Calculated properties

Crystal  Symmetry  System  observed  Method  Result
Pb4SnSe2Te3  R3m  -  -  hybrid DFT (HSE06)  calculated smallest direct gap 0.754 eV
SnGe2SSe5  Cm  +0.8% biaxial strain in the (001) plane  -  HSE06+D3  calculated smallest direct gap 1.322 eV; energy relative to the unstrained cell 1.435 meV/atom; mean in-plane stress, positive in tension 1.219 GPa
MgPb3TeSe3  Pm  -  -  hybrid DFT (HSE06)  calculated smallest direct gap 0.728 eV
Sn3Ge4Si3  Imm2  -0.75% biaxial strain in the (001) plane  -  hybrid DFT (HSE06)  calculated smallest direct gap 0.799 eV; energy relative to the unstrained cell 1.153 meV/atom; mean in-plane stress, positive in tension -0.947 GPa
carbon diselenide  P42/mnm  at 3 GPa  -  DFT (LDA)  calculated smallest direct gap 1.486 eV
RbMgBiCl6  P312  at 4.5 GPa  -  hybrid DFT (HSE06)  calculated smallest direct gap 4.929 eV; median energy of the optical transitions 10.33 eV
Zr3GeO8  I-42m  +0.8% uniaxial strain along [001]  -  DFT (PBEsol)  calculated smallest direct gap 4.221 eV
AlGaP2Te4Se4  P1  -  -  DFT (r2SCAN)  calculated smallest direct gap 0.926 eV
Mg3SeTe2  P-3m1  -  -  hybrid DFT (HSE06)  calculated smallest direct gap 2.217 eV
TlGaF6  R-3  -1.5% biaxial strain in the (0001) plane  -  QSGW  calculated smallest direct gap 8.281 eV
Pb4CaO5  I4/m  -  -  DFT (PBEsol)  calculated smallest direct gap 0.544 eV
Sc2NaAgTe4  Ima2  -  -  hybrid DFT (HSE06)  calculated smallest direct gap 1.373 eV
boron nitride  P-6m2  -  BN (hexagonal (layered), P63/mmc): smallest direct gap = 6.42 eV (film, 300 K, photocurrent excitation spectroscopy)  HLE16  calculated smallest direct gap 5.338 eV
strontium orthovanadate  R-3m  +1.5% uniaxial strain along [1-100]  unstrained Sr3V2O8 (R-3m): optical gap = 3.75 eV (powder, diffuse reflectance edge)  rSCAN  calculated smallest direct gap 4.165 eV
Bi2InSe4Cl  C2/m  -  -  DFT (LDA)  calculated smallest direct gap 1.188 eV
SnGeS3  -  atomically thin sheet, +2% biaxial strain in its plane  -  HSE06@PBE  calculated smallest direct gap 2.831 eV
Cd2Hg4S3Se3  Cm  -1.6% biaxial strain in the (100) plane  -  hybrid DFT (HSE06)  calculated smallest direct gap 0.544 eV
chalcopyrite cadmium germanium arsenide  -  -  band gap = 0.53 eV (chalcopyrite, 298 K)  SCAN0  calculated smallest direct gap 1.286 eV
Sr2Y2O2S3  C2/m  -  -  hybrid DFT (HSE06)  calculated smallest direct gap 3.490 eV
hafnium tungstate  P-3m1  +2% biaxial strain in the (0001) plane, other dimensions held  -  HSE06+D3(BJ)  calculated smallest direct gap 5.156 eV
lead metavanadate  Pmma  on the lattice of PbNb2O6  unstrained PbV2O6 (Pnma): band gap = 2.6 eV  hybrid DFT (HSE06)  calculated smallest direct gap 1.056 eV
Cd5MgS5Te  P3m1  -  -  hybrid DFT (HSE06)  calculated smallest direct gap 0.804 eV; hole mass (harmonic mean over directions) 0.353 m_e
CsRbK2Pt2Te4  C2  -1% biaxial strain in the (010) plane  -  hybrid DFT (HSE06)  calculated smallest direct gap 2.164 eV; energy relative to the unstrained cell 1.495 meV/atom; mean in-plane stress, positive in tension -0.686 GPa
CsNaLiSb  P21/m  -  -  DFT (PBEsol)  calculated smallest direct gap 1.042 eV